Within PBEsol, Mo3Ga (Cmmm) is found to have a volume per atom of 15.3 Å³ per atom. Experimentally, Mo3Ga (Pm-3n) has a volume of 15.06 Å³/atom (65 K, diffraction).

YAgTe2 (P-421m) (+1% [110] uniaxial strain) was studied in PBEsol (remark: without LO-TO splitting), where its highest phonon wavenumber at q = 0 (without LO–TO splitting) equals 177 1/cm.

Within MACE-MPA-0 (machine-learned potential), Ga2NP (P-4m2) is found to have a volume per atom of 16.1 Å³ per atom.

Ba2CuCo2O5 (Immm) was studied in PBE+U, where its formation enthalpy equals -1.87 eV per atom.

Within r2SCAN+rVV10, Co3NiSiPb (P3m1) (-1.5% uniaxial strain along [0001], other dimensions held) is found to have a density of states N(E) averaged over approximately EF ± 0.2 eV of 0.691 states/eV per atom, a spin polarization P close to the Fermi level of -54.77 % and a maximum local spin moment of 1.352 μ_B.

Within MACE-MPA-0 (machine-learned potential), RhCo (Imma) is found to have a formation enthalpy of 0.07 eV per atom.

bcc Fe (Im-3m) was studied in MACE-MPA-0 (machine-learned potential), where its modulus of rigidity (Hill average) equals 98.90 GPa, its E_Hill equals 255.5 GPa, its second-order elastic constant C11 equals 292.3 GPa, its second-order elastic constant C12 equals 160.6 GPa, its second-order elastic constant C44 equals 129.8 GPa and its VRH Poisson's ratio equals 0.292. Measurements on it find a shear modulus of 81 GPa (298 K), a Young's modulus of 211 GPa (ferrite (bcc), 293 K, dynamic technique), a C11 of 237 GPa (bcc, 250 K), a C12 of 136 GPa (single crystal, 300 K), a C44 of 117.8 GPa (single crystal, 300 K) and a Poisson's ratio of 0.28 (α, bcc).

Within PBEsol, Ga3PAsSb (P3m1) (at the lattice parameters of In3PAsSb) is found to have a bulk modulus B0 of 19 GPa.

Within rSCAN, Hf3AlC2 (P63/mmc) (on the lattice of Ta3AlC2) is found to have a density of states N(E) averaged over approximately EF ± 0.4 eV of 0.238 states/eV per atom.

Sc4Co7Ge6 (Im-3m) (-0.8% [111] uniaxial strain) was studied in PET-OMAD-S (machine-learned potential), where its volume per atom equals 13.6 Å³ per atom.

Within PBEsol, K2SiBrI5 (I4mm) is found to have a lowest ω_opt(Γ) (< 0 if imaginary) of -33.03 1/cm.

Within optB86b-vdW, fcc nickel is found to have a bulk modulus B0 of 211 GPa. Experiment gives it a bulk modulus of 177.3 GPa (fcc).

Lu2ScAlO6 (R3) was studied in PBE (remark: doubtful: it includes the strain energy of another functional's geometry), where its E_rel (reference: R-3 ordering, 73% unlike pairs) equals 31.21 meV atom⁻¹.

B2 NbRu was studied in LDA (VWN), where its density of states N(E) averaged over approximately EF ± 0.2 eV equals 1.544 states/eV per atom and its Fermi velocity averaged over the Fermi surface equals 3.443 10⁵ m/s.

A 2D sheet of HfSnSeS3 (uniaxially strained in-plane by -0.8%, normal to a shortest lattice vector) was studied in PBE, where its electron affinity (EA) equals 6.15 eV.

LiCrNbO4 (Imma) was studied in optB88-vdW, where its net magnetic moment μ equals 0.35 μB/atom.

Hf2Zn (I4/mmm) was studied in PBEsol, where its mass per unit volume equals 12.30 g/cm^3, its mean NN distance equals 2.871 Å, its a equals 3.193 Å, its c-axis lattice parameter equals 11.19 Å and its average Zn-site bond length (12 nearest neighbors) equals 2.978 Å. When Hf2Zn (I4/mmm) is measured, a = 3.25, c = 11.21 Å (MoSi2 type).

Within HSE06@PBE, Cd6Te5Se (P31m) ((0001) in-plane biaxial strain of +1.6%) is found to have a calculated lowest direct bandgap of 1.175 eV.

Within SevenNet-l3i5 (machine-learned potential), SnPb2SiGe4 (Amm2) is found to have a volume per atom of 29.0 Å³ per atom.

NiCuAl2 (P3m1) was studied in SevenNet-0 (machine-learned potential), where its second-order elastic constant C44 equals 32.43 GPa, its VRH Poisson's ratio equals 0.380, its isotropic aggregate VP equals 5.909 km s⁻¹, its polycrystalline transverse sound velocity equals 2.596 km s⁻¹ and its elastic-constant Debye temperature TD equals 366.1 K.

Within PBEsol, Hf2Si2PI (P4mm) (-1% [001] uniaxial strain) is found to have a volume per atom of 18.6 Å³ per atom.

VSi5C6 (P3m1) was studied in PBE, where its mass per unit volume equals 3.409 g/cm^3, its mean NN distance equals 1.898 Å, its a equals 3.099 Å, its c-axis lattice parameter equals 15.43 Å and its average V-site bond length (4 nearest neighbors) equals 1.969 Å.

cubic lanthanum aluminum oxide was studied in PBEsol, where its lowest ω_opt(Γ) (< 0 if imaginary) equals 150.2 1/cm.

Within LDA, K4InTaCl12 (R-3m) (remark: doubtful) is found to have an electron effective mass m* of 1.57 mₑ.